Computed values

r2SCAN run on AgC5N6H3 (space group P21/c), +2.4% uniaxial strain along [001] finished: b-axis length = 12.40 angstrom, unit-cell edge length c = 14.85 angstrom, crystallographic density D_x = 2.606 g/cc, average nearest-neighbor distance = 1.292 angstrom, min. H–1NN distance = 1.083 angstrom, maximum distance from H to its first-shell neighbors = 1.086 angstrom [measured: AgC5N6H3 (P21/c): a = 3.546, b = 12.373, c = 14.679 Å (single crystal, single-crystal X-ray diffraction, on the paper's own axes)]
LDA run on Zr-Mn-In compound ZrMn4In (space group F-43m), magnetic configuration: parallel (remark: doubtful) finished: cell volume per atom = 13.1 Å³ per atom
PET-OMat-S (machine-learned potential) run on BaS (space group P63/mmc), +6.75% shear strain between [0001] and [11-20] finished: ΔE vs. the undeformed cell = 10.28 meV/atom, shear stress = 1.462 GPa
PET-OMat-S (machine-learned potential) run on manganese silver thallium telluride MnAgTl2Te4 (space group I-42m) finished: G_VRH = 8.58 GPa, E_Hill = 23.43 GPa, stiffness matrix element C11 = 38.31 GPa, stiffness matrix element C12 = 25.01 GPa, stiffness matrix element C13 = 25.79 GPa, stiffness matrix element C33 = 32.82 GPa
r²SCAN+SOC run on Fe-Ir-Zn compound FeIr2Zn (space group P4/mmm), (001) biaxial strain, ε = +2% finished: net magnetic moment μ = 0.00 μB per atom
WC run on CuAlSiTe4 (space group I-4) (remark: doubtful) finished: direction-averaged hole mass m_h (harmonic mean) = 0.342 m_0
PBEsol run on CdZn3S2Se2 (space group Cmm2) finished: crystallographic density D_x = 4.981 g/cc, average nearest-neighbor distance = 2.390 angstrom, a = 7.916 angstrom, b-axis length = 7.962 angstrom, unit-cell edge length c = 5.613 angstrom, mean distance d_avg of the 4 nearest atoms from the Cd site = 2.549 angstrom
PBEsol run on SnGeSi8 (space group Imm2), +2% uniaxial strain along [001], other dimensions held (remark: doubtful: the gap is so narrow that the bands may be inverted) finished: CBM effective mass = 0.27 m_0
SCAN+rVV10 run on In4BP5 (space group I-4m2) finished: cell volume per atom = 22.2 Å³ per atom
PBEsol run on Ni-Ag-Cu-Bi compound Ni5AgCu4Bi2 (space group Cm) finished: cell volume per atom = 13.5 Å³ per atom
MACE-MPA-0 (machine-learned potential) run on Ti-Al compound Ti5Al4 (space group I4/mmm) finished: cell volume per atom = 16.3 Å³ per atom
LAK run on B2 PdAl, (001) biaxial strain, ε = +1.6% (remark: doubtful: the k-mesh, or the interpolation on it, may be too coarse) finished: cell volume per atom = 14.9 Å³ per atom